DFT results

HSE06 run on Ag4HfSe4 [I-42m, #121] finished: electronic part of the relative permittivity (ε_el) = 6.14, RI = 2.48, n_max − n_min = 0.047, normal-incidence reflectivity from ε_∞ = 0.181, electronic polarizability α_e = 34.5 Å³ per formula unit
r²SCAN run on SrAl2O4 [P6122] (remark: has imaginary modes) finished: electronic part of the relative permittivity (ε_el) = 2.76, RI = 1.66, n_max − n_min = 0.003, normal-incidence reflectivity from ε_∞ = 0.062, electronic polarizability α_e = 8.46 Å³ per formula unit, highest polar LO phonon frequency = 940 cm^-1; vs measured: SrAl2O4 (P21): refractive index = 1.649 (at 589 nm, least principal value)
HSE06 run on Zn2SiO4-III [Pnma] finished: electronic part of the relative permittivity (ε_el) = 2.86, RI = 1.69, n_max − n_min = 0.014, normal-incidence reflectivity from ε_∞ = 0.066, electronic polarizability α_e = 7.91 Å³ per formula unit; vs measured: Zn2SiO4 (willemite, R-3): refractive index = 1.691 (at 589 nm), size of the birefringence = 0.03 (at 589 nm)
r²SCAN run on K3GaO3 [C2/m, #12] finished: electronic part of the relative permittivity (ε_el) = 2.76, ionic dielectric constant = 5.42, RI = 1.66, n_max − n_min = 0.067, normal-incidence reflectivity from ε_∞ = 0.062, electronic polarizability α_e = 10.9 Å³ per formula unit
r2SCAN and r2SCAN+rVV10 run on SrCa4Se5 [C2/m, #12] finished: electronic part of the relative permittivity (ε_el) = 5.04, ionic dielectric constant = 5.75, RI = 2.24, n_max − n_min = 0.001, normal-incidence reflectivity from ε_∞ = 0.147, electronic polarizability α_e = 36.5 Å³ per formula unit
r²SCAN run on Zn2SiO5 [Imm2, #44] finished: electronic part of the relative permittivity (ε_el) = 2.75, ionic dielectric constant = 2.83, RI = 1.66, n_max − n_min = 0.077, normal-incidence reflectivity from ε_∞ = 0.061, electronic polarizability α_e = 9.55 Å³ per formula unit
HSE06 run on silver hexafluorogermanate [P21/c, #14] finished: electronic part of the relative permittivity (ε_el) = 2.29, RI = 1.51, n_max − n_min = 0.011, normal-incidence reflectivity from ε_∞ = 0.042, electronic polarizability α_e = 9.18 Å³ per formula unit
HSE06 run on FeInF6 [R-3] finished: electronic part of the relative permittivity (ε_el) = 2.33, RI = 1.53, n_max − n_min = 0.019, normal-incidence reflectivity from ε_∞ = 0.043, electronic polarizability α_e = 7.97 Å³ per formula unit
r2SCAN and HSE06 run on γ-manganese sulfide finished: electronic part of the relative permittivity (ε_el) = 5.02, ionic dielectric constant = 2.59, RI = 2.24, n_max − n_min = 0.026, normal-incidence reflectivity from ε_∞ = 0.147, electronic polarizability α_e = 5.85 Å³ per formula unit; vs measured: electronic permittivity = 6 (γ), refractive index = 2.45 (wurtzite, at 589 nm, average over directions)
r2SCAN+U and HSE06 run on ZnCr2O4 [Fd-3m] finished: electronic part of the relative permittivity (ε_el) = 4.38, ionic dielectric constant = 4.81, RI = 2.09, n_max − n_min = 0.000, normal-incidence reflectivity from ε_∞ = 0.125, electronic polarizability α_e = 9.14 Å³ per formula unit
r²SCAN run on silicon [C2/m, #12] finished: electronic part of the relative permittivity (ε_el) = 11.9, ionic dielectric constant = 0.09, RI = 3.46, n_max − n_min = 0.177, normal-incidence reflectivity from ε_∞ = 0.304, electronic polarizability α_e = 3.93 Å³ per formula unit; vs measured: Si (Fd-3m): electronic permittivity = 12, refractive index = 3.5 (at 1300 nm)
r2SCAN and r2SCAN+rVV10 run on AgBS2 [C2/c, #15] (remark: has imaginary modes) finished: electronic part of the relative permittivity (ε_el) = 5.93, RI = 2.44, n_max − n_min = 0.261, normal-incidence reflectivity from ε_∞ = 0.175, electronic polarizability α_e = 10.9 Å³ per formula unit, highest polar LO phonon frequency = 723 cm^-1
HSE06 run on calcium nitride [Ia-3, #206] finished: electronic part of the relative permittivity (ε_el) = 5.00, RI = 2.24, n_max − n_min = 0.000, normal-incidence reflectivity from ε_∞ = 0.146, electronic polarizability α_e = 12.6 Å³ per formula unit
r2SCAN and r2SCAN+rVV10 run on MgCd2ZnSe4 [I-4] finished: electronic part of the relative permittivity (ε_el) = 5.78, ionic dielectric constant = 3.04, RI = 2.40, n_max − n_min = 0.016, normal-incidence reflectivity from ε_∞ = 0.170, electronic polarizability α_e = 30.7 Å³ per formula unit
HSE06 run on K3NaFeCl6 [C2/m, #12] finished: electronic part of the relative permittivity (ε_el) = 2.39, RI = 1.55, n_max − n_min = 0.007, normal-incidence reflectivity from ε_∞ = 0.046, electronic polarizability α_e = 23.4 Å³ per formula unit; vs measured: K3NaFeCl6 (phase not stated): refractive index = 1.589; K3NaFeCl6 (rinneite, R-3c): size of the birefringence = 0.001 (single crystal, at 589 nm)
r2SCAN and r2SCAN+rVV10 run on MgCdTe2 [Pmn21, #31] finished: electronic part of the relative permittivity (ε_el) = 5.99, ionic dielectric constant = 2.56, RI = 2.45, n_max − n_min = 0.026, normal-incidence reflectivity from ε_∞ = 0.176, electronic polarizability α_e = 20.3 Å³ per formula unit
r²SCAN run on Rb2ScSi4O10F [I4/m] finished: electronic part of the relative permittivity (ε_el) = 2.50, ionic dielectric constant = 3.70, RI = 1.58, n_max − n_min = 0.028, normal-incidence reflectivity from ε_∞ = 0.051, electronic polarizability α_e = 21.2 Å³ per formula unit
HSE06 run on strontium hexafluorotitanate [R-3, #148] finished: electronic part of the relative permittivity (ε_el) = 2.05, RI = 1.43, n_max − n_min = 0.011, normal-incidence reflectivity from ε_∞ = 0.031, electronic polarizability α_e = 8.40 Å³ per formula unit
r²SCAN run on (H3O)LiSO4 [Pna21, #33] finished: electronic part of the relative permittivity (ε_el) = 2.23, ionic dielectric constant = 3.84, RI = 1.49, n_max − n_min = 0.045, normal-incidence reflectivity from ε_∞ = 0.039, electronic polarizability α_e = 6.87 Å³ per formula unit
HSE06 run on potassium silver carbonate [Pcca, #54] finished: electronic part of the relative permittivity (ε_el) = 3.05, RI = 1.75, n_max − n_min = 0.026, normal-incidence reflectivity from ε_∞ = 0.074, electronic polarizability α_e = 8.33 Å³ per formula unit
HSE06 run on Ba2InO3F [P4/nmm] finished: electronic part of the relative permittivity (ε_el) = 3.43, RI = 1.85, n_max − n_min = 0.041, normal-incidence reflectivity from ε_∞ = 0.089, electronic polarizability α_e = 13.0 Å³ per formula unit
r²SCAN run on Ba2LaAuO6 [Fm-3m, #225] (remark: has imaginary modes) finished: electronic part of the relative permittivity (ε_el) = 5.51, RI = 2.35, n_max − n_min = 0.000, normal-incidence reflectivity from ε_∞ = 0.162, electronic polarizability α_e = 22.8 Å³ per formula unit, highest polar LO phonon frequency = 705 cm^-1
r²SCAN run on Al5O6(BO3) [Cmc21] finished: electronic part of the relative permittivity (ε_el) = 2.58, ionic dielectric constant = 3.90, RI = 1.61, n_max − n_min = 0.024, normal-incidence reflectivity from ε_∞ = 0.054, electronic polarizability α_e = 13.5 Å³ per formula unit
HSE06 run on SrMoO4 [P21/c] finished: electronic part of the relative permittivity (ε_el) = 3.12, RI = 1.77, n_max − n_min = 0.056, normal-incidence reflectivity from ε_∞ = 0.077, electronic polarizability α_e = 9.23 Å³ per formula unit; vs measured: SrMoO4 (I41/a): refractive index = 1.91 (at 589 nm)
HSE06 run on Y2ZnSe4 spinel finished: electronic part of the relative permittivity (ε_el) = 6.39, RI = 2.53, n_max − n_min = 0.000, normal-incidence reflectivity from ε_∞ = 0.187, electronic polarizability α_e = 28.5 Å³ per formula unit
r2SCAN and r2SCAN+rVV10 run on Cu2HgSiTe3S [Cm, #8] finished: electronic part of the relative permittivity (ε_el) = 12.2, ionic dielectric constant = 4.20, RI = 3.50, n_max − n_min = 0.420, normal-incidence reflectivity from ε_∞ = 0.308, electronic polarizability α_e = 38.0 Å³ per formula unit
r²SCAN run on orthorhombic lanthanum lutetium oxide finished: electronic part of the relative permittivity (ε_el) = 4.37, ionic dielectric constant = 28.0, RI = 2.09, n_max − n_min = 0.053, normal-incidence reflectivity from ε_∞ = 0.124, electronic polarizability α_e = 9.24 Å³ per formula unit
r²SCAN run on lanthanum fluorosulfide [P4/nmm, #129] finished: electronic part of the relative permittivity (ε_el) = 5.20, ionic dielectric constant = 11.8, RI = 2.28, n_max − n_min = 0.229, normal-incidence reflectivity from ε_∞ = 0.152, electronic polarizability α_e = 7.98 Å³ per formula unit; vs measured: refractive index = 2.06 (tetragonal, PbFCl type, least principal value, immersion)
HSE06 run on Pr4O4(PO4)Cl [Pmn21, #31] finished: electronic part of the relative permittivity (ε_el) = 3.49, RI = 1.87, n_max − n_min = 0.085, normal-incidence reflectivity from ε_∞ = 0.091, electronic polarizability α_e = 24.4 Å³ per formula unit
r²SCAN run on CaAg2SnF8 [P2/m, #10] (remark: has imaginary modes) finished: electronic part of the relative permittivity (ε_el) = 2.52, RI = 1.59, n_max − n_min = 0.032, normal-incidence reflectivity from ε_∞ = 0.052, electronic polarizability α_e = 13.9 Å³ per formula unit, highest polar LO phonon frequency = 591 cm^-1
r²SCAN run on Y2Hf2O5Se2 [I4/mmm] finished: electronic part of the relative permittivity (ε_el) = 5.24, ionic dielectric constant = 10.3, RI = 2.29, n_max − n_min = 0.101, normal-incidence reflectivity from ε_∞ = 0.154, electronic polarizability α_e = 26.5 Å³ per formula unit
HSE06 run on La3CuO2S3 [Pnma, #62] finished: electronic part of the relative permittivity (ε_el) = 6.19, RI = 2.49, n_max − n_min = 0.053, normal-incidence reflectivity from ε_∞ = 0.182, electronic polarizability α_e = 26.3 Å³ per formula unit